NbPt3 [Pm-3m, no. 221] / PBEsol / calculated band-gap energy: 0.00 eV
Nb3CN2 [Pmmn, no. 59] / SCAN / calculated band-gap energy: 0.00 eV
Ga2AlPAs2 [I-4m2, no. 119], under biaxial strain of -3.6% in the (100) plane / PBEsol+D3(BJ) / calculated band-gap energy: 0.60 eV
Ba2YNbO6 [Fm-3m, no. 225], uniaxial strain ∥ [111]: +1.5% / PW91 / calculated band-gap energy: 2.96 eV [lab value: unstrained Ba2YNbO6 (Fm-3m): band gap = 3.8 eV (powder, diffuse reflectance)]
Mg2TiHfO6 [R3], on the lattice of Mg2TiGeO6 / PBEsol0 / calculated band-gap energy: 6.41 eV
Sb2S3, sheet / PBE / calculated band-gap energy: 0.71 eV
ordered MoS1.5Se0.5, sheet / PBE0@PBE / calculated band-gap energy: 2.91 eV
CrAlO2Cl2 [Pmm2, no. 25] / HSE06 / calculated band-gap energy: 3.64 eV
ordered In0.5Ga0.5N [P3m1, no. 156] / HSE06@PBE / calculated band-gap energy: 1.09 eV [lab value: In0.5Ga0.5N (alloy, wurtzite, P63mc): band gap = 1.75 eV (film, 295 K, optical absorption)]
CuAu-ordered InGaP2 [P-4m2], +2% biaxial strain in the (001) plane / GLLB-SC / calculated band-gap energy: 1.43 eV [lab value: unstrained InGaP2 (phase not stated): band gap = 1.8 eV]
ZrNbW2N4 [Pmm2, no. 25], under biaxial strain of -1% in the (001) plane / PBE / calculated band-gap energy: 0.00 eV
NaLaZr2O6 [Cmmm] / HSEsol / calculated band-gap energy: 4.03 eV
SnGeSi2O8 [Immm, no. 71] / HSE06 / calculated band-gap energy: 4.40 eV
diamond-cubic Ge / PBEsol+D3(BJ) / calculated band-gap energy: 0.17 eV
Hf3V2Se8Te2 [P3m1, no. 156], uniaxial strain ∥ [1-100]: +1.5% / PBE+D3(BJ) / calculated band-gap energy: 0.00 eV
Zr2HfGeO8 [Cm], on the lattice of Zr2TiGeO8 / r2SCAN / calculated band-gap energy: 4.45 eV
rock-salt KCl [Fm-3m], -3.6% biaxial strain in the (001) plane, other dimensions held / GW (G0W0@PBE) / calculated band-gap energy: 8.06 eV [lab value: unstrained KCl (Fm-3m): band gap = 8.7 eV]
Zn2NCl [P3m1, no. 156], under biaxial strain of +2% in the (0001) plane / HSE06 / calculated band-gap energy: 1.16 eV [lab value: unstrained Zn2NCl (Pna21): band gap = 3.21 eV]
BCT-ZnO / GW (G0W0@PBE) / calculated band-gap energy: 1.97 eV [lab value: ZnO (phase not stated): band gap = 3.2 eV (probably optical gap)]
MgZnO2 [R-3m] / HSE06@PBE / calculated band-gap energy: 4.49 eV [lab value: MgZnO2 (alloy, P63mc): band gap = 4.5 eV (film)]
NiMo2 [Fm-3m, no. 225] / LDA / calculated band-gap energy: 0.00 eV
AlB7N8 [Cmm2, no. 35], under uniaxial strain of -3% in the [001] direction, other dimensions fixed / HSE06@PBE / calculated band-gap energy: 5.34 eV
WMoN2 [P3m1], -4.5% biaxial strain in the (0001) plane, other dimensions held / PBE / calculated band-gap energy: 0.00 eV
Cd3HgS3Se [Pm, no. 6], uniaxial strain ∥ [001]: -1.5% / B3PW91 / calculated band-gap energy: 1.64 eV